Simulation summary

La3SbS6 (space group Cmc21) by r2SCAN+rVV10 => computed band gap 1.52 eV
TaAu5 (space group P4/mmm) by r2SCAN meta-GGA => shear modulus 31 GPa, Young's modulus 88 GPa
Zn16Se15Cl (space group Cm) by r2SCANh => volume 23.1 Å³ per atom
ZrRh7 (space group Fm-3m) by r2SCAN meta-GGA => spin polarisation of the current, negative for the minority spin 0.00 %, lowest plasma frequency of any direction 6.63 eV, highest plasma frequency of any direction 6.63 eV, resistivity times mean free path 6.3 10⁻¹⁶ Ω m², resistivity times mean free path, along the best axis 6.3 10⁻¹⁶ Ω m², resistivity times mean free path, along the worst axis 6.3 10⁻¹⁶ Ω m²
Hf14ZrWO32 (10-2) surface (space group P1) by r2SCAN meta-GGA => surface energy 1.58 J/m²
TiZn2Ga (space group P4/mmm), (001) surface by r2SCAN meta-GGA => surface energy 1.69 J/m²
Na2VO3 (space group Pnma) by r2SCAN+rVV10 => shear modulus 40 GPa, Young's modulus 102 GPa
MgZnSi2As4 (space group I-4), Na dopant on a Zn site by r2SCAN, against HSE06's band edges => defect's acceptor level, above the valence-band top 0.21 eV, defect's deepest level, from the nearer band edge 0.21 eV
NiAu3 (space group P4/mmm) by r2SCAN meta-GGA => formation energy 0.05 eV per atom
MnPSe3 (manganese phosphorus triselenide) (space group C2/m), (001) surface by r2SCAN+rVV10 => surface energy 0.14 J/m²
Ba24Sr11CaO36 (space group Pmm2) by r2SCAN0 => volume 19.5 Å³ per atom
inverse perovskite Ca3PbO (110) surface by r2SCAN+rVV10 => work function 1.97 eV [measured: Ca3PbO (Pm-3m): work function 3.5 eV (single crystal, (001) face, UPS)]
AgZnGaTe3 (space group I-42d) by the study of doping limits (r2SCAN+rVV10, against HSE06's band edges) => p-type doping limit above the valence-band top 0.13 eV, n-type doping limit below the conduction-band bottom 0.62 eV
Ni7Si3 (space group C2/m) by r2SCAN+rVV10 => shear modulus 80 GPa, Young's modulus 213 GPa
ZrGe2O6 (space group Pbcn) by r2SCAN meta-GGA => mean surface energy of the equilibrium shape 1.32 J/m², share of the equilibrium shape on its main form of face 63 %, flatness of the equilibrium shape 1.05, elongation of the equilibrium shape 1.02, sphericity of the equilibrium shape 0.93, formation energy of a 5 nm particle -2.333 eV per atom
reidite (zirconium silicate) by PBE0 => formation energy -3.22 eV per atom [measured: ZrSiO4 (phase not stated): formation enthalpy -2033.4 kJ/mol (298 K)]
Mg18Zn17SnSe18S18 (space group P3m1) by HSEsol => computed band gap with spin-orbit coupling 1.63 eV, density 3.72 g/cm³, energy above competing phases 60 meV/atom
Ti3TaIn2 (110) surface (space group P4/mmm) by r2SCAN meta-GGA => adsorption energy of Cl by r2SCAN -3.01 eV, adsorption energy of OH by r2SCAN -2.72 eV, adsorption energy of Cl less that of OH by r2SCAN -0.298 eV
InAlSb2 (space group P-4m2) by HSE06 hybrid DFT => computed least direct gap 1.17 eV, computed band gap with spin-orbit coupling 0.93 eV
CsNaTe (space group P4/nmm) by G0W0 from r2SCAN (with r2SCAN's spin-orbit coupling added) => computed least direct gap by G0W0 with spin-orbit coupling 3.71 eV, computed excess of the least direct gap over the band gap by G0W0 with spin-orbit coupling 0.10 eV
Pd4Ge (space group Cmmm) by r2SCAN meta-GGA => surface energy of the lowest termination of the easiest face 1.41 J/m²
Na2NiO3 (space group C2/m) by r2SCAN meta-GGA => volume 10.0 Å³ per atom
Sc3Sb2Te (space group Immm) by r2SCAN+rVV10 => density 5.57 g/cm³, energy above competing phases 14 meV/atom, cohesive energy 4.68 eV/atom, states at Fermi level 0.37 per eV per atom
Sr5Sn2As6 (space group Pbam), carriers: electrons by HSE06 with spin-orbit coupling where it matters, at 300 K => density-of-states mass of the electrons in HSE06 0.16 mₑ